Computed values

Crystal  Space group  Functional  Volume [Å³ per atom]  lab value
MgV2O6  Pnma  r2SCAN  11  MgV2O6 (C2/m): volume = 11.28 Å³/atom (diffraction)
GaZnAgS3  Cm  r2SCAN  21  -